Computed values

Calculations on NiAs-type vanadium(II) sulfide with AM05 yield a volume of 13 A^3/atom. As measured, it has a volume of 14.21 Å³/atom (diffraction). With vdW-DF-cx, we obtain for AsITe (C2, No. 5) (remark: doubtful: it includes the strain energy of another functional's geometry) an energy difference ΔE with respect to the P21/m ordered configuration of 82.98 meV atom⁻¹.